Calculated properties

With HSE06 hybrid DFT, we obtain for BaLuTe₂F (P4/mmm) an a-axis length of 5.943 Å, a lattice constant c of 4.352 Å, a crystal density of 6.337 g/cc and a mean nearest-neighbour (NN) spacing of 2.795 Å.

In experiments on ScB2 (P6/mmm), a = 3.15, c = 3.504 Å (single crystal, 213 K, single-crystal X-ray diffraction) and the density is 3.665 g/cm³ (AlB2 type, calculated from lattice constants, X-ray). Calculations on AlB2-type ScB₂ with r2SCAN meta-GGA yield an a-axis length of 3.147 Å, a lattice constant c of 3.533 Å, a crystal density of 3.649 g/cc and a mean nearest-neighbour (NN) spacing of 2.056 Å.

With HSE06 hybrid DFT, we obtain for AuInS2 (P42/m) an a-axis length of 6.380 Å, a lattice constant c of 6.778 Å, a crystal density of 4.525 g/cc, a mean nearest-neighbour (NN) spacing of 2.351 Å, a shortest S–X distance (X in the first shell) of 2.299 Å and a longest center-to-vertex distance in the S coordination polyhedron of 2.505 Å.

Calculations on TiW₂NiSi₄ (Pm) with r2SCAN meta-GGA yield an a-axis length of 4.775 Å, a cell parameter along the b axis of 4.008 Å, a lattice constant c of 5.794 Å, a crystal density of 8.924 g/cc, a mean nearest-neighbour (NN) spacing of 2.400 Å and a cell angle beta (conventional cell) of 100.2 degrees.

Calculations on Ta₂CrFeRu₂ (C2/m) (uniaxial [100] strain of +1.5%) with r2SCAN meta-GGA (remark: doubtful) yield an a-axis length of 8.551 Å, a cell parameter along the b axis of 5.159 Å, a lattice constant c of 4.843 Å, a crystal density of 12.71 g/cc, a mean nearest-neighbour (NN) spacing of 2.592 Å and a shortest Ta–X distance (X in the first shell) of 2.865 Å.

Calculations on C₃H₅N₉ (P1̄) with r2SCAN+D3(BJ) yield an a-axis length of 4.890 Å, a cell parameter along the b axis of 5.863 Å, a lattice constant c of 11.87 Å, a crystal density of 1.704 g/cc, a mean nearest-neighbour (NN) spacing of 1.189 Å and a shortest H–X distance (X in the first shell) of 1.019 Å.

As measured, C14H14I6Sn (Cc) has a = 13.016, c = 14.512 Å (300 K, powder diffraction, on the paper's own axes). Calculations on C₁₄H₁₄I₆Sn (Cc) (at a pressure of 3 GPa) with r2SCAN meta-GGA yield an a-axis length of 12.52 Å, a cell parameter along the b axis of 11.68 Å, a lattice constant c of 13.50 Å, a crystal density of 3.583 g/cc, a mean nearest-neighbour (NN) spacing of 1.429 Å and a shortest Sn–X distance (X in the first shell) of 2.749 Å.

With HSE06 hybrid DFT, we obtain for SnSi4O9 (C2) (at 1.5 GPa) an a-axis length of 7.047 Å, a cell parameter along the b axis of 11.05 Å, a lattice constant c of 4.343 Å, a crystal density of 4.034 g/cc, a mean nearest-neighbour (NN) spacing of 1.672 Å and a shortest O–X distance (X in the first shell) of 1.599 Å.

With DFT (PBEsol), we obtain for Sr₂IrInO₆ (C2/m) an a-axis length of 9.782 Å, a cell parameter along the b axis of 5.650 Å, a lattice constant c of 5.780 Å, a crystal density of 7.348 g/cc, a mean nearest-neighbour (NN) spacing of 2.087 Å and a cell angle beta (conventional cell) of 125.1 degrees.

Calculations on Mn₂Ge (P6₃/mmc) (uniaxial [0001] strain of -2%) with DFT (PBEsol) yield an a-axis length of 4.122 Å, a lattice constant c of 4.887 Å, a crystal density of 8.428 g/cc, a mean nearest-neighbour (NN) spacing of 2.401 Å, a shortest Ge–X distance (X in the first shell) of 2.380 Å and a longest center-to-vertex distance in the Ge coordination polyhedron of 2.675 Å.

With r2SCAN meta-GGA, we obtain for BaCo₂F₆ (P3̄1m) an a-axis length of 5.395 Å, a lattice constant c of 5.560 Å, a crystal density of 4.374 g/cc and a mean nearest-neighbour (NN) spacing of 2.103 Å.

Calculations on Sc₂OS₂ (P4/nmm) (+3.6% (001) biaxial strain) with r2SCAN meta-GGA yield an a-axis length of 3.761 Å, a lattice constant c of 12.82 Å, a crystal density of 3.113 g/cc, a mean nearest-neighbour (NN) spacing of 2.319 Å, a shortest S–X distance (X in the first shell) of 2.342 Å and a longest center-to-vertex distance in the S coordination polyhedron of 2.748 Å.

With DFT (PBEsol), we obtain for TiPt₂CoGe₂ (P6̄m2) (at a pressure of 9 GPa) an a-axis length of 4.245 Å, a lattice constant c of 5.231 Å, a crystal density of 13.06 g/cc, a mean nearest-neighbour (NN) spacing of 2.503 Å, a shortest Co–X distance (X in the first shell) of 2.451 Å and a longest center-to-vertex distance in the Co coordination polyhedron of 2.776 Å.

Calculations on ZnVAlO₄ (Imma) (non-spin-polarized) with r2SCAN meta-GGA yield an a-axis length of 5.872 Å, a cell parameter along the b axis of 5.528 Å, a lattice constant c of 8.472 Å, a crystal density of 5.007 g/cc and a mean nearest-neighbour (NN) spacing of 1.925 Å.

Calculations on SnB2VO6 (R-3) (-0.8% uniaxial strain along [0001]) with HSE06 hybrid DFT yield an a-axis length of 4.875 Å, a lattice constant c of 15.88 Å, a crystal density of 4.379 g/cc, a mean nearest-neighbour (NN) spacing of 1.543 Å, a shortest V–X distance (X in the first shell) of 1.923 Å and a longest center-to-vertex distance in the V coordination polyhedron of 1.923 Å.

Calculations on Sn₃Si₄Ge₇ (R3m) (R3m configuration, 29% heteroatomic pairs) with r2SCAN meta-GGA yield an a-axis length of 4.095 Å, a lattice constant c of 70.46 Å, a crystal density of 4.756 g/cc and a mean nearest-neighbour (NN) spacing of 2.458 Å.